First-principles data

At the r²SCAN, harmonic level, half-Heusler HfCoSb (element: Sb) shows a lowest zone-centre optical mode frequency calculated with r2SCAN (negative if imaginary) of 180 1/cm, a highest optical phonon frequency at the Gamma point calculated with r2SCAN without LO/TO splitting of 236 1/cm, a lowest r2SCAN phonon frequency at zone-boundary points q = G/2 (negative if imaginary) of 89 1/cm, a wavenumber of the largest imaginary mode at the r²SCAN level (written as negative, 0 if absent) of 0 1/cm, an ω_max (r2SCAN) of 287 1/cm and an average phonon frequency ⟨ω⟩ calculated with r2SCAN of 174 1/cm.
According to r²SCAN+rVV10, harmonic, cubic perovskite KPaO3 (element: K) has a lowest zone-centre optical mode frequency calculated with r2SCAN (negative if imaginary) of 110 1/cm, a highest optical phonon frequency at the Gamma point calculated with r2SCAN without LO/TO splitting of 455 1/cm, a lowest r2SCAN phonon frequency at zone-boundary points q = G/2 (negative if imaginary) of -62 1/cm, a wavenumber of the largest imaginary mode at the r²SCAN level (written as negative, 0 if absent) of -62 1/cm, an ω_max (r2SCAN) of 835 1/cm and a r2SCAN octahedral tilt mode frequency (negative if imaginary) of -62 1/cm.
At the r²SCAN+rVV10, harmonic level, tetragonal Cs4BaI6 (P4/mmm) shows a lowest zone-centre optical mode frequency calculated with r2SCAN (negative if imaginary) of 27 1/cm, a highest optical phonon frequency at the Gamma point calculated with r2SCAN without LO/TO splitting of 96 1/cm, a lowest r2SCAN phonon frequency at zone-boundary points q = G/2 (negative if imaginary) of 10 1/cm, a wavenumber of the largest imaginary mode at the r²SCAN level (written as negative, 0 if absent) of 0 1/cm, an ω_max (r2SCAN) of 103 1/cm and an average phonon frequency ⟨ω⟩ calculated with r2SCAN of 58 1/cm.
At the r²SCAN, harmonic level, monoclinic La2IO6Cl (P21/c) (element: I) shows a lowest zone-centre optical mode frequency calculated with r2SCAN (negative if imaginary) of 26 1/cm, a highest optical phonon frequency at the Gamma point calculated with r2SCAN without LO/TO splitting of 731 1/cm, a lowest r2SCAN phonon frequency at zone-boundary points q = G/2 (negative if imaginary) of -15 1/cm, a wavenumber of the largest imaginary mode at the r²SCAN level (written as negative, 0 if absent) of -15 1/cm and an ω_max (r2SCAN) of 752 1/cm.
According to r²SCAN, harmonic, cubic Zr3Sn (Pm-3m) has a lowest zone-centre optical mode frequency calculated with r2SCAN (negative if imaginary) of 147 1/cm, a highest optical phonon frequency at the Gamma point calculated with r2SCAN without LO/TO splitting of 181 1/cm, a lowest r2SCAN phonon frequency at zone-boundary points q = G/2 (negative if imaginary) of 54 1/cm, a wavenumber of the largest imaginary mode at the r²SCAN level (written as negative, 0 if absent) of 0 1/cm, an ω_max (r2SCAN) of 199 1/cm and an average phonon frequency ⟨ω⟩ calculated with r2SCAN of 129 1/cm.
According to r²SCAN, harmonic, hexagonal PdBi (P63/mmc) has a lowest zone-centre optical mode frequency calculated with r2SCAN (negative if imaginary) of 86 1/cm, a highest optical phonon frequency at the Gamma point calculated with r2SCAN without LO/TO splitting of 170 1/cm, a lowest r2SCAN phonon frequency at zone-boundary points q = G/2 (negative if imaginary) of 42 1/cm, a wavenumber of the largest imaginary mode at the r²SCAN level (written as negative, 0 if absent) of 0 1/cm, an ω_max (r2SCAN) of 179 1/cm and an average phonon frequency ⟨ω⟩ calculated with r2SCAN of 93 1/cm.
According to r²SCAN, harmonic, Ga2O3 (Cc) has a lowest zone-centre optical mode frequency calculated with r2SCAN (negative if imaginary) of 67 1/cm, a highest optical phonon frequency at the Gamma point calculated with r2SCAN without LO/TO splitting of 774 1/cm, a lowest r2SCAN phonon frequency at zone-boundary points q = G/2 (negative if imaginary) of 40 1/cm, a wavenumber of the largest imaginary mode at the r²SCAN level (written as negative, 0 if absent) of 0 1/cm, an ω_max (r2SCAN) of 784 1/cm and an average phonon frequency ⟨ω⟩ calculated with r2SCAN of 389 1/cm. In experiments on Ga2O3 (monoclinic beta, C2/m), the highest zone-centre phonon is 766.9 cm⁻¹ (single crystal, 293 K, polarized micro-Raman).
According to r²SCAN, harmonic, orthorhombic Pd2Au (Pnma) (element: Au) has a lowest zone-centre optical mode frequency calculated with r2SCAN (negative if imaginary) of 49 1/cm, a highest optical phonon frequency at the Gamma point calculated with r2SCAN without LO/TO splitting of 193 1/cm, a lowest r2SCAN phonon frequency at zone-boundary points q = G/2 (negative if imaginary) of 24 1/cm, a wavenumber of the largest imaginary mode at the r²SCAN level (written as negative, 0 if absent) of 0 1/cm, an ω_max (r2SCAN) of 200 1/cm and an average phonon frequency ⟨ω⟩ calculated with r2SCAN of 125 1/cm.
At the r²SCAN, harmonic level, cubic Rh8Cu3AlSn4 (Pm-3m) (element: Sn) shows a lowest zone-centre optical mode frequency calculated with r2SCAN (negative if imaginary) of 82 1/cm, a highest optical phonon frequency at the Gamma point calculated with r2SCAN without LO/TO splitting of 283 1/cm, a lowest r2SCAN phonon frequency at zone-boundary points q = G/2 (negative if imaginary) of 55 1/cm, a wavenumber of the largest imaginary mode at the r²SCAN level (written as negative, 0 if absent) of 0 1/cm, an ω_max (r2SCAN) of 283 1/cm and an average phonon frequency ⟨ω⟩ calculated with r2SCAN of 161 1/cm.
At the r²SCAN, harmonic level, hexagonal ThIrSi (P63/mmc) shows a lowest zone-centre optical mode frequency calculated with r2SCAN (negative if imaginary) of 64 1/cm, a highest optical phonon frequency at the Gamma point calculated with r2SCAN without LO/TO splitting of 339 1/cm, a lowest r2SCAN phonon frequency at zone-boundary points q = G/2 (negative if imaginary) of 27 1/cm, a wavenumber of the largest imaginary mode at the r²SCAN level (written as negative, 0 if absent) of 0 1/cm, an ω_max (r2SCAN) of 358 1/cm and an average phonon frequency ⟨ω⟩ calculated with r2SCAN of 147 1/cm.
At the r²SCAN, harmonic level, orthorhombic HfIrGe (Pnma) (element: Ge) shows a lowest zone-centre optical mode frequency calculated with r2SCAN (negative if imaginary) of 65 1/cm, a highest optical phonon frequency at the Gamma point calculated with r2SCAN without LO/TO splitting of 267 1/cm, a lowest r2SCAN phonon frequency at zone-boundary points q = G/2 (negative if imaginary) of 50 1/cm, a wavenumber of the largest imaginary mode at the r²SCAN level (written as negative, 0 if absent) of 0 1/cm, an ω_max (r2SCAN) of 270 1/cm and an average phonon frequency ⟨ω⟩ calculated with r2SCAN of 147 1/cm.
At the r²SCAN, harmonic level, rhombohedral NaAcTe2 (R-3m) (element: Na) shows a lowest zone-centre optical mode frequency calculated with r2SCAN (negative if imaginary) of 84 1/cm, a highest optical phonon frequency at the Gamma point calculated with r2SCAN without LO/TO splitting of 140 1/cm, a lowest r2SCAN phonon frequency at zone-boundary points q = G/2 (negative if imaginary) of 24 1/cm, a wavenumber of the largest imaginary mode at the r²SCAN level (written as negative, 0 if absent) of 0 1/cm, an ω_max (r2SCAN) of 160 1/cm and an average phonon frequency ⟨ω⟩ calculated with r2SCAN of 89 1/cm.